Crystal & Space group & System & Method & Result & observed \\
\hline
PtLa$_{2}$H$_{4}$O$_{2}$ & Cmce & - & HSE & computed smallest direct band-gap energy E$_{g}$,dir 2.21 eV & - \\
diarsenic trioxide & R3m & - & r2SCAN+rVV10 & computed smallest direct band-gap energy E$_{g}$,dir 3.61 eV & As2O3 (monoclinic, P21/c): band gap = 4.0 eV \\
WLiCsS$_{4}$ & I-4 & - & HSE & computed smallest direct band-gap energy E$_{g}$,dir 2.95 eV & - \\
HfLi$_{2}$S$_{3}$ & P2$_{1}$/m & - & HSE & computed smallest direct band-gap energy E$_{g}$,dir 2.21 eV & - \\
Ga$_{3}$CdLiSb$_{4}$ & I222 & - & HSE & computed smallest direct band-gap energy E$_{g}$,dir 0.46 eV & - \\
ordered In$_{0.5}$Al$_{1.5}$Te$_{3}$ & P1 & - & HSE & computed smallest direct band-gap energy E$_{g}$,dir 1.79 eV; ρ 4.73 g/cm3 & - \\
Ca$_{3}$S$_{2}$Br$_{2}$ & R-3m & - & HSE & computed smallest direct band-gap energy E$_{g}$,dir 4.91 eV & - \\
CuSi$_{2}$N$_{3}$ & Cmc2$_{1}$ & - & r2SCANh & computed smallest direct band-gap energy E$_{g}$,dir 3.31 eV; ρ 4.54 g/cm3 & - \\
ThRaBr$_{6}$ & C2/c & - & HSE & computed smallest direct band-gap energy E$_{g}$,dir 5.07 eV & - \\
Hg2O & P3121 & - & HSE & computed smallest direct band-gap energy E$_{g}$,dir 1.32 eV & - \\
YRbCl$_{4}$ & P2/c & - & r2SCAN0 & computed smallest direct band-gap energy E$_{g}$,dir 7.61 eV; ρ 2.54 g/cm3 & - \\
AuCsO$_{2}$ & Cmcm & - & r2SCANh & computed smallest direct band-gap energy E$_{g}$,dir 3.26 eV; ρ 6.13 g/cm3; energy relative to the most stable decomposition products -123 meV atom⁻¹ & - \\
perite (BiPbO$_{2}$Cl) & - & - & HSE & computed smallest direct band-gap energy E$_{g}$,dir 3.17 eV; ρ 8.08 g/cm3; energy relative to the most stable decomposition products -51 meV atom⁻¹ & optical gap = 2.45 eV (at an unstated temperature, by diffuse reflectance, on a powder), density = 8.16 g/cm³ (perite) \\
thallous iodide & P6$_{3}$/mmc & - & HSE & computed smallest direct band-gap energy E$_{g}$,dir 2.67 eV & TlI (Cmcm): band gap = 2.79 eV \\
Cd$_{2}$AgCsF$_{6}$ & Pmc2$_{1}$ & - & r2SCAN+rVV10 & computed smallest direct band-gap energy E$_{g}$,dir 2.40 eV & - \\
BeNa$_{3}$Cl$_{5}$ & Fm-3m & - & HSE & computed smallest direct band-gap energy E$_{g}$,dir 5.71 eV & - \\
Tl$_{4}$CsBr$_{5}$ & R-3m & - & GGA-PBE & computed smallest direct band-gap energy E$_{g}$,dir 2.60 eV & - \\
hexagonal GST-225 & - & - & HSE & computed smallest direct band-gap energy E$_{g}$,dir 0.66 eV & optical gap = 0.5 eV (hexagonal) \\
ordered K$_{0.5}$Li$_{0.5}$ZnP & P-3m1 & - & HSE & computed smallest direct band-gap energy E$_{g}$,dir 2.24 eV & - \\
WMg$_{3}$O$_{6}$ & R-3 & - & HSE & computed smallest direct band-gap energy E$_{g}$,dir 4.91 eV & - \\
Se$_{2}$S$_{10}$ & Pnnm & - & r2SCAN+rVV10 & computed smallest direct band-gap energy E$_{g}$,dir 2.26 eV & - \\
PtBaC$_{2}$ & P4/mmm & - & HSE & computed smallest direct band-gap energy E$_{g}$,dir 0.43 eV & - \\
SbAs$_{3}$Se$_{6}$ & P1 & - & HSE & computed smallest direct band-gap energy E$_{g}$,dir 2.00 eV & - \\
PtHgO$_{2}$ & P2$_{1}$/c & - & HSE & computed smallest direct band-gap energy E$_{g}$,dir 2.23 eV & - \\
CaAlH$_{8}$B & P-42m & - & HSE & computed smallest direct band-gap energy E$_{g}$,dir 5.80 eV & - \\
half-Heusler LiMgSb & F-43m & - & r2SCANh & computed smallest direct band-gap energy E$_{g}$,dir 2.85 eV; ρ 3.50 g/cm3; energy relative to the most stable decomposition products -85 meV atom⁻¹ & - \\
manganese(II) pyroarsenate & C2 & - & GGA-PBE & computed smallest direct band-gap energy E$_{g}$,dir 0.63 eV & - \\
rock salt calcium sulphide & Fm-3m & - & r²SCAN & computed smallest direct band-gap energy E$_{g}$,dir 3.63 eV & smallest direct gap = 5.34 eV (NaCl type, single crystal, 2 K, direct gap at X point) \\
BeB$_{2}$S$_{4}$ & Pc & - & HSEsol & computed smallest direct band-gap energy E$_{g}$,dir 3.72 eV; ρ 2.72 g/cm3; energy relative to the most stable decomposition products 8 meV atom⁻¹ & - \\
Na₂CoO₃ & Cmc2₁, orthorhombic & - & r2SCAN+U & computed smallest direct band-gap energy E$_{g}$,dir 1.68 eV & - \\
CoRh(BO₃)₂ & No. 148 & spin-restricted & r2SCAN+U & computed smallest direct band-gap energy E$_{g}$,dir 1.57 eV & - \\
VRbCl$_{6}$ & F-43m & - & HSE & computed smallest direct band-gap energy E$_{g}$,dir 1.93 eV & - \\